compound; system; experiment; theory; remark; result
a-InZnO (In:Zn = 1:3); "O atom (neighbours Zn at 1.98 Å (which has 4 O), Zn at 2.07 Å (5 O), Zn at 2.08 Å (4 O), In at 2.22 Å (5 O); H at 2.21 Å; 2.21 Å from the defect) at interstitial H (charge 0; as H on metal; nearest metals Zn at 1.7 Å, Zn at 2.0 Å, Zn at 2.2 Å, Zn at 2.7 Å and Zn at 2.8 Å)"; -; HSE06 on r2SCAN geometries; "a learned potential made the glass; the structure isn't a minimum in HSE06; this form is never the stable one in HSE06"; "s-orbital spin population in the atom's PAW sphere 0.008 electrons; p-electron spin moment of the atom within its PAW sphere 0.155 electrons"
antipolar orthorhombic (Pbca) ZrO2 doped with 18.8 cat.% Sn; stress-free, Zr26Sn6O64 SQS supercell, one configuration; -; r2SCAN; not checked against measurements; "shortest pseudocubic lattice parameter 5.039 angstrom; intermediate pseudocubic lattice constant 5.092 angstrom; longest cell edge in the pseudocubic setting 5.254 angstrom"
half-Heusler CaAuBi; -; a = 6.851 Å (diffraction); r2SCAN; without dispersion, so weakly bound layers or chains may lie too far apart; a 6.906 angstrom
gaseous TaF5(OMe2); name: (dimethyl ether)pentafluorotantalum; -; ωB97M-V//ωB97X-D3(BJ); not checked against measurements; "VIE 11.94 eV; adiabatic ionization potential (cation consists of loosely bound fragments) 10.55 eV; adiabatic electron affinity (AEA) 0.51 eV; vertical photodetachment energy of the anion 1.39 eV"
Ru(0001)-(2×2) with 0.25 ML of O in hcp sites; "surface Ru atom (bonded to 9 Ru, and to O of the adsorbate; 1.2 Å below the adsorbate-free surface's top heavy atom) beside the adsorbed product of the step H2O → OH* + H* (H2O dissociates at a bond to H), surface coverage 0.99 nm⁻²"; -; r2SCAN on r2SCAN+rVV10 geometries; the product may have lower forms; "ground-state partial charge on Ru from Bader analysis 0.19 e; QTAIM charge of Ru in the presence of the core hole, including the hole's charge -0.11 e"
amorphous Al2O3 with 7.2 OH per nm²; (tert-butyl)(dimethylamino)dimethylsilane adsorbed, 1.11 nm² cell; -; transition-state theory on optB88-vdW//r2SCAN+rVV10; "not checked against measurements; one patch of a glass that a learned potential made; the slab has a lower form"; "Arrhenius E_a for molecular desorption at 250 °C 1.15 eV; log10 of the first-order rate constant for molecular desorption in s⁻¹ at 150 °C 5.3; log10 of the first-order rate constant for molecular desorption in s⁻¹ at 250 °C 8.0; log10 of the first-order rate constant for molecular desorption in s⁻¹ at 350 °C 9.7; log10 of the first-order rate constant for molecular desorption in s⁻¹ at 450 °C 11.0"
first activated complex formed as HCl splits the indium–oxygen bond of In(OH)F(H2O)-OIn(OH)2(H2O) (a cluster mimicking In2O3) in aqueous solution; "3 further explicit waters, etchant at 1 mol/L, its parts already together, a path on which the metal first binds the new group; at this point: In-Cl forms"; -; B3LYP-D4/C-PCM; -; "In(central)–O(leaving) bond length 2.106 angstrom; unsigned wavenumber of the imaginary mode 51 cm-1; internuclear distance of the nascent In–Cl bond 3.437 angstrom; entering group–reaction centre–leaving group angle 63 deg"
free-standing (101) slab of polar orthorhombic (Pca21) ZrO2 with 8 cation layers; polar axis: c, biaxial strain: +1.5%, adsorbates per 38 Å² cell: 1 OH⁻ (positive face) + 1 H⁺ (negative face); -; r2SCAN on r2SCAN+rVV10 geometries; "not checked against measurements; sensitive to the arrangement of H"; vacuum level step across the film (positive-polarization side minus negative-polarization side) 1.47 eV
Ge-Ge bond cleavage by HCl in the germanium cluster model Ge(GeH3)(OH)2-GeH3 in water; 3 additional explicit water molecules, 1 M preassociated etchant, direct pathway without adduct formation; -; r2SCAN-D4/SMD//B3LYP-D4; "this method missed its lab check; ωB97M-V's barriers for Ge and SiGe are far above those from measured etch rates"; "Gibbs energy of activation at 25 °C taken as the largest increase from the reactants or any preceding minimum on or off the reaction path 123.7 kJ mol⁻¹; log10 of the Eyring rate constant per bond (s⁻¹) at 25 °C and 1 M preassociated etchant -8.9"
F on O's site in amorphous In-Ga-Zn oxide (In:Ga:Zn = 1:3:6); at an O site originally bonded to Ga at 1.83 Å, Zn at 1.94 Å, Zn at 1.94 Å, Zn at 2.40 Å; -; HISS; "a learned potential made the glass; not checked against measurements; one site in one model"; "incorporation energy of ½F2 into the O vacancy (initial charge 0, final charge +1, Fermi energy at the CBM, negative if exothermic) -3.97 eV; incorporation energy of ½F2 into the O vacancy (initial charge +2, final charge +1, Fermi energy at the CBM, negative if exothermic) -5.11 eV"
Si(NHSiH3)(NH2)2-NHSiH3 + H3PO4 reaction in water (Si–N bond breaking, silicon nitride cluster model); 3 additional explicit water molecules, 1 M etchant, associative mechanism; -; LC-ωPBE-D3(BJ)/SMD//B3LYP-D4; "this method missed its lab check; probably overstates the barrier, as another protonated group would leave first; ωB97M-V's Si-N barriers are far below those from measured etch rates"; "Gibbs energy of activation at 25 °C taken as the largest increase from the reactants or any preceding minimum on or off the reaction path 48.2 kJ mol⁻¹; common logarithm of the transition-state theory (TST) rate per bond per second in 1 molar etchant at 25 °C 4.3"
interstitial Al in amorphous WO3; charge +3, Fermi level at the gap centre, ⟨lowest-energy site⟩ averaged over the simulation cells; -; PBEsol on r2SCAN geometries; "not checked against measurements; a learned potential made the glass"; "solution energy with bulk aluminum as the reference state -7.27 eV; solution energy relative to an isolated Al atom -11.08 eV"
hole-induced peroxide defect (self-trapped holes, net charge +2) in amorphous InGaZnO4 generated by melt quenching at 3 K/ps; on atoms within a few Å of an O site at the top of the valence band, originally bonded to Ga at 1.82 Å, Zn at 1.98 Å, Zn at 2.02 Å, Zn at 2.11 Å, Fermi level at the conduction band minimum, against the perfect film; -; DD-PBE0; "a learned potential made the glass; not checked against measurements, and a related check on crystals missed; one site in one model"; E^f (q = +2) 4.12 eV
adsorbate-free (111) surface of CoSi2 with Si/Co/Si as its top three atomic layers; Cl atom (bonded to Mo) of intact adsorbed MoO2Cl2, surface coverage 0.91 nm⁻²; -; RPBE ΔSCF on r2SCAN+rVV10 geometries; "not checked against measurements; partly dissociated, with a bond stretched by over 18%"; Cl 2p3/2 core-level shift (CLS) from Cl bound to Mo in gas-phase MoO2Cl2 after conversion to the vacuum scale by adding the adsorbate-free surface's work function -4.05 eV
sinoite (disilicon dinitride oxide); tin-on-silicon substitution, charge -1, spin 1/2, about C1 symmetry, nucleus: Si with 1 O at 1.64 Å and 3 N at 1.66 to 1.72 Å, 3.09 Å from the atom with the most spin; -; HSE06; "this charge is never the stable one; the isotropic part lacks core polarization"; "isotropic part of the ²⁹Si hyperfine tensor 6.20 MHz; ²⁹Si anisotropic HFCC A_aniso (A∥ = A_iso + 2A_aniso) -0.87 MHz"
amorphous mixed oxide of indium, gallium and zinc in the atomic proportions 2:1:1; O atom (bonded to 1 In, 1 Ga and 1 Zn at 1.92 to 2.08 Å), quenched, defect-free, sample ID 3; -; HSE06 on r2SCAN geometries; "such values missed their lab check; a learned potential made the glass"; ¹⁷O quadrupolar coupling constant C_Q 4.64 MHz
GaN(0001), with OH on three in four of the top Ga atoms and H2O on the rest; "reaction SiMe3(NMe2) → SiC5H15N(H)* (in which the surface's O-H bond parts, with what it took from the surface in brackets; SiMe3(NMe2) = (dimethylamino)trimethylsilane), 1.05 nm² cell, gas at 10 Pa"; -; transition-state theory on rev-vdW-DF2//r2SCAN+rVV10; "this method missed its lab check on sticking probabilities; no saddle was found; the polar slab has an unscreened field; the product can fall back, so it assumes a further step that takes 1 s; the slab has a lower form"; "log10 of the net rate per site in s⁻¹ at 150 °C, ignoring competing reactions -6.7; log10 of the net rate per site in s⁻¹ at 250 °C, ignoring competing reactions -8.2; log10 of the net rate per site in s⁻¹ at 350 °C, ignoring competing reactions -9.2; log10 of the net rate per site in s⁻¹ at 450 °C, ignoring competing reactions -9.8"
adsorbate-free (100) surface of Si0.5Ge0.5 with p(2×2)-ordered tilted dimers; "C atom (in C4H12NSi; bonded to 3 H and Si; one of 2 alike) of reacted SiMe2(NMe2)2 (split into C4H12NSi (on Ge and Si) and C2H6N (on Si)), surface coverage 0.82 nm⁻²"; -; r2SCAN+rVV10; "one random arrangement of the alloy; other products may be lower"; "bonded C–H distance 1.09 angstrom; bonded C–Si distance 1.86 angstrom; z − z(top heavy atom of the adsorbate-free surface) 3.0 angstrom"
bare β-Si3N4(0001); Cl atom (bonded to Si of the surface) of reacted SiH2Cl2 (split into ClH2Si (on N and Si) and Cl (on Si)), coverage 0.67 per nm²; -; HSE06 ΔSCF on r2SCAN+rVV10 geometries; "not checked against measurements; the surface is metastable, as it has a lower form; other products may be lower"; Cl 2p3/2 core-electron binding energy shift (ΔCEBE) relative to Cl bound to Si in an isolated SiH2Cl2 molecule -1.32 eV
a-SiO2 with a surface OH coverage of 4.1 per nm²; "reaction O-[C4H12NSi]* + Hf(NEtMe)4 → O-Hf(NEtMe)3* + [C4H12NSi]NEtMe (Hf(NEtMe)4 = tetrakis(ethylmethylamido)hafnium) at a full inhibitor layer of bis(dimethylamino)dimethylsilane (bound by SiMe2(NMe2)2 + H* → SiC4H12N* + C2H7N; 2.1 per nm²), in-plane cell area 1.45 nm², pressure of the gas 10 Pa"; -; transition-state theory on r2SCAN+rVV10; "not checked against measurements; an unconfirmed saddle; one patch of a glass that a learned potential made; the separated products may be too high; the slab has a lower form; with estimated vibrations"; "log10 of the net rate per site in s⁻¹ at 150 °C, ignoring competing reactions -27.4; log10 of the net rate per site in s⁻¹ at 250 °C, ignoring competing reactions -23.7; log10 of the net rate per site in s⁻¹ at 350 °C, ignoring competing reactions -21.2"
bare Rh(111) surface; "surface Rh atom (bonded to 9 Rh, and to Cl and Hf of the adsorbate; 0.1 Å above the adsorbate-free surface's top heavy atom; one of 2 alike) beside the adsorbed product of the step HfCl4 → HfCl3* + Cl*, surface coverage 1.01 nm⁻²"; -; RPBE ΔSCF on r2SCAN+rVV10 geometries; "its lab check passed, but had no case like this; the product may have lower forms"; "Rh 3d5/2 core-level binding energy relative to E_F (calibrated against one experimental peak) 306.91 eV; Rh 3d5/2 relative binding energy (substrate line set to zero) -0.31 eV"
dissociation of adsorbed CHCHCHC into adsorbed CCHCHC and an adsorbed H atom on Al-terminated γ-TiAl(110); -; -; harmonic transition-state theory on RPBE//rev-vdW-DF2; -; "200 °C forward rate constant, log10(k/s⁻¹) 7.5; 300 °C forward rate constant, log10(k/s⁻¹) 8.6; 400 °C forward rate constant, log10(k/s⁻¹) 9.3; log10 of the reverse rate coefficient in s⁻¹ per surface site at 300 °C, for unit coverages of the reacting species 5.5"
*COOH → *CO + *OH on the Si-terminated (112) facet of tetragonal-phase WSi2; -; -; harmonic transition-state theory on r2SCAN+rVV10//rev-vdW-DF2; the same calculation in rev-vdW-DF2 missed its lab check on barriers; "200 °C forward rate constant, log10(k/s⁻¹) 4.5; 300 °C forward rate constant, log10(k/s⁻¹) 6.2; 400 °C forward rate constant, log10(k/s⁻¹) 7.4; log10 of the reverse rate coefficient in s⁻¹ per surface site at 300 °C, for unit coverages of the reacting species -1.6"
wurtzite-type ZnO with magnesium substituted on 33.3% of the cation sites; stress-free, Zn32Mg16O48 SQS supercell, one configuration; -; HSE06; not checked against measurements; "lattice constant a 3.255 angstrom; unit-cell parameter c 5.182 angstrom"